First-principles data

| crystal | space group | theory | result | experimental value |
|---|---|---|---|---|
| Sr2AuZn3 | Fmmm | r²SCAN | Drude plasma frequency 4.97 eV; vF,rms 6.38 ×10⁵ m/s; bulk resistivity × electron mean free path 14.1 ×10⁻¹⁶ Ω m²; minimum unscreened plasma frequency 4.19 eV; ωp,max 5.35 eV; best-axis ρλ 12.6 ×10⁻¹⁶ Ω m² | - |
| TaSe2 | Pm, monoclinic | r²SCAN+rVV10 | calculated minimum direct band gap 0.29 eV; bandgap calculated with spin–orbit coupling (SOC) 0.06 eV | TaSe2 (P63/mmc): band gap 0 eV (a metal, no gap) |
| CoPaF6 | R-3, rhombohedral | r²SCAN+U | volume 16.2 Å³/atom | - |
| Rb2BaNb2O7 | C2/m, monoclinic | r²SCAN | calculated minimum direct band gap 2.58 eV | - |
| SrAuTeO6 | C2, monoclinic | r²SCAN | magnitude of the Au spin magnetic moment with spin-orbit coupling 0.32 Bohr magnetons | - |
| LaNiN3 | Cmmm, orthorhombic | r²SCAN | per-atom electron population of the occupied La(5d) states 1.5; occupied La 5d band center relative to the Fermi level -3.03 eV; per-atom electron population of the occupied La(4f) states 0.2; occupied La 4f band center relative to the Fermi level -2.11 eV; per-atom electron population of the occupied Ni(3d) states 8.5; occupied Ni 3d band center relative to the Fermi level -2.42 eV | - |
| NbPtGa | P63/mmc, hexagonal | r²SCAN | unscreened free-carrier plasma energy ħω_p 5.40 eV; minimum principal-axis bare plasma energy ħω_p,min 3.90 eV; energy of the lowest plasmon mode 17.87 eV; localised surface plasmon Q factor (−ε1/ε2) for 633 nm light 0.05; αs (opaque sample) 39 %; visible transmittance T_vis at a film thickness of 10 nm 23 % | - |
| NaAuF6 | R-3, rhombohedral | r²SCAN | hole eff. mass (ab plane) 5.5 m0; c-axis hole effective mass 4.4 m0 | - |